Simulation summary

NaW2O6 in I4/mmm by DFT-PBEsol => volume 12 Å³ per atom
LiTi2In in I4/mmm by DFT (r2SCAN) => volume 18 Å³ per atom
SrThO3 in R3c by DFT (r2SCAN) => volume 17 Å³ per atom
CaBiO2I in I4mm, No. 107 by r2SCAN+rVV10 => volume 21 Å³ per atom
SrF2 in P-62m, No. 189 by DFT (r2SCAN) => volume 15 Å³ per atom [measured: SrF2 (Fm-3m): volume 15.54 Å³/atom (diffraction)]
Li3Ge2Cl7 in P1, No. 1 by r2SCAN+rVV10 => volume 21 Å³ per atom
K2(HTeO3)2·H2O in P21, No. 4 by r2SCAN+rVV10 => volume 14 Å³ per atom
CuHgAlS3 in Pmm2, No. 25 by hybrid DFT (HSE06) => volume 21 Å³ per atom
CuSeCN in P63mc, No. 186 by r2SCAN+D4 => volume 19 Å³ per atom
Rb2CdBr4 in I4/mmm, No. 139 by r2SCAN+rVV10 => volume 36 Å³ per atom
CdMn2O3 in Imm2 by r2SCAN+U => volume 14 Å³ per atom
SnS2 in Ibam, No. 72 by r2SCAN+rVV10 => volume 29 Å³ per atom
Heusler AgAuZn2 by DFT (r2SCAN) => volume 16 Å³ per atom [measured: volume 15.60 Å³/atom (diffraction)]
TlAuSe in P4/nmm, No. 129 by r2SCAN+rVV10 => volume 24 Å³ per atom
CsIBr2 in Pnma, No. 62 by r2SCAN+rVV10 => volume 40 Å³ per atom
α-quartz BeF2 by r2SCAN+rVV10 => volume 10 Å³ per atom [measured: volume 11.21 Å³/atom (100 K, diffraction)]
Li2CdTeI2 in Imm2, No. 44 by r2SCAN+rVV10 => volume 33 Å³ per atom
Th2C7 in P-3m1, No. 164 by DFT (r2SCAN) => volume 13 Å³ per atom
CuZn(CN)3 in Ima2, No. 46 by DFT (r2SCAN) => volume 24 Å³ per atom
Co2NiBeB2 in Cmcm, No. 63 by DFT (r2SCAN) => volume 8 Å³ per atom
ordered Hg0.25Cd0.75Se in C2/m, No. 12 by DFT (r2SCAN) => volume 28 Å³ per atom
Y2Zn6Ge3 in P-62m by r2SCAN+rVV10 => volume 18 Å³ per atom
MgBe2Cl6 in C222, No. 21 by r2SCAN+rVV10 => volume 22 Å³ per atom
α-SnSe in Pnma by r2SCAN+rVV10 => volume 27 Å³ per atom [measured: SnSe (Fm-3m): volume 27.27 Å³/atom (diffraction)]
CeCoSi in P-62m by DFT (r2SCAN) => volume 17 Å³ per atom
AcRu4P12 in Im-3, No. 204 by DFT (r2SCAN) => volume 16 Å³ per atom
PaAsO in P4/nmm, No. 129 by DFT (r2SCAN) => volume 17 Å³ per atom
SrO2 in I4/mmm, No. 139 by DFT (r2SCAN) => volume 14 Å³ per atom [measured: volume 13.76 Å³/atom (diffraction)]
LiPd4InGe in P4/mmm, No. 123 by DFT (r2SCAN) => volume 16 Å³ per atom
NdNbO4 in P21/c, No. 14 by DFT (r2SCAN) => volume 13 Å³ per atom [measured: NdNbO4 (C2/c): volume 13.14 Å³/atom (diffraction)]
RbZrS2F in P21/m, No. 11 by r2SCAN+rVV10 => volume 24 Å³ per atom
OsIr4PtBe4 in P4/mmm, No. 123 by DFT (r2SCAN) => volume 12 Å³ per atom